## (010) ordered Ga₁.₅Al₀.₅NP surface [Cm, No. 8], 3.5 Å thick
LDA results
ionization potential: 6.0 eV

## (11-20) SnSi₂Ge₃ surface [P3m1, No. 156], H-passivated thin film, t = 6.1 Å
r2SCAN results
ionization potential: 4.8 eV

## α-GeSe [Pnma, No. 62], 2D form, 3-layer stack
rev-vdW-DF2 results
ionization potential: 4.7 eV
experiment: GeSe (orthorhombic (GeS-type, Pnma)): ionisation energy = 5.47 eV (photoemission)

## ordered Sn₀.₅Ge₀.₅SSe [Pm, No. 6], 2D form, 1 layer thick
rev-vdW-DF2 results
remark: doubtful
ionization potential: 6.3 eV

## (110) B1 MgO surface, 11.9 Å thick
PBE+D3 results
ionization potential: 4.3 eV
experiment: MgO (Fm-3m): ionisation energy = 9.1 eV (UPS)

## Pb2SSe [P3m1], (11-20) surface, 8.4 Å film
optB88-vdW results
ionization potential: 4.6 eV

## ordered In₀.₇₅Ga₀.₂₅Se [Pm, No. 6], 2D form, 2-layer stack
r2SCAN+D3(BJ) results
remark: doubtful
ionization potential: 6.0 eV

## WMoSe4 [Pmma], sheet, 1 layer
LDA results
ionization potential: 5.2 eV

## LiH [Fm-3m], (110) surface, 8.5 Å film
LDA results
ionization potential: 4.5 eV

## (100) ordered InSe₀.₅S₀.₅ surface [Pmn2₁, No. 31], 4.0 Å thick
PBEsol+D3 results
ionization potential: 5.3 eV

## (001) B1 MgS surface, 10.4 Å thick
PBE results
ionization potential: 5.6 eV

## (11-20) ordered Mg₀.₅Cd₀.₅S surface [P3m1, No. 156], 10.2 Å thick
HSE06@PBE results
ionization potential: 6.9 eV

## (11-20) PbAs₂O₆ surface [P-31m, No. 162], 5.0 Å thick
RPBE results
ionization potential: 6.7 eV

## PbSnS2 [Amm2], (010) surface, 10.3 Å film
PBEsol results
ionization potential: 4.8 eV

## (11-20) ordered Ga₀.₅Al₀.₅N surface [R3m, No. 160], 9.4 Å thick
optB86b-vdW results
ionization potential: 5.8 eV

## PAsO₄ [Pnma, No. 62], 2D form, 1 layer thick
rev-vdW-DF2 results
ionization potential: 8.9 eV